Calculated properties

Crystal  Symmetry  Case  measured  Theory  Result
Ba$_{3}$Ca$_{5}$Te$_{8}$  R$\bar{3}$m  -  -  r²SCAN+rVV10  B$_{0}$ 38 GPa
Nb$_{2}$TeSe$_{3}$I$_{4}$  P$\bar{1}$  H$_{i}$ defect  -  r²SCAN+rVV10, against HSE06's band edges  depth of the donor charge transition level from the CBM 0.98 eV; acceptor charge transition level referenced to the VBM 0.66 eV; depth ΔE of the deepest defect level from the closer of E$_{c}$ and E$_{v}$ 0.51 eV
Cd$_{29}$In$_{2}$Se$_{24}$S$_{8}$(101) surface  P$\bar{4}$2m  -  -  r²SCAN+rVV10  γ$_{surf}$ 0.5 J/m²
iridium(III) fluoride  Im$\bar{3}$  -  IrF3 (R-3c): volume = 12.13 Å³/atom (diffraction)  r²SCAN+rVV10  volume per atom 13 Å³/atom